{"formula": "tungsten(VI) oxytetrafluoride (WOF₄)", "sg": "P1̄", "xc": "B3LYP", "remark": "it relaxed far from the starting structure", "energy of formation [eV/atom]": -2.79, "lab value": "WOF4 (C2/m): formation enthalpy -1500 kJ/mol (alkaline hydrolysis calorimetry)"}
{"formula": "cubic silicon diphosphate", "sg": "Pa3̄", "xc": "optB86b-vdW", "energy of formation [eV/atom]": -2.35}
{"formula": "ytterbium monoarsenide (YbAs)", "sg": "Fm3̄m", "xc": "r2SCAN+rVV10, corrected for spin-orbit coupling", "energy of formation [eV/atom]": -1.49, "lab value": "formation enthalpy -61.8 kcal/mol (NaCl structure)"}
{"formula": "argyrodite-type Ag₈SiS₆", "sg": "Pna2₁", "xc": "r2SCANh", "energy of formation [eV/atom]": -0.33}
{"formula": "hexagonal ReB2", "sg": "P63/mmc", "xc": "revPBE", "energy of formation [eV/atom]": -0.43}
{"formula": "magnesite (MgCO3)", "sg": "R-3c", "xc": "DFT-HSE06", "energy of formation [eV/atom]": -2.12, "lab value": "formation enthalpy -1095.8 kJ/mol (magnesite, 298.15 K)"}
{"formula": "pyrite-type ruthenia", "xc": "revPBE+D3", "energy of formation [eV/atom]": -0.84, "lab value": "RuO2 (P42/mnm): formation enthalpy -305.1 kJ/mol (298 K, Kubaschewski thermochemical tables)"}
{"formula": "galenobismutite (PbBi₂S₄)", "xc": "rVV10", "energy of formation [eV/atom]": -0.48}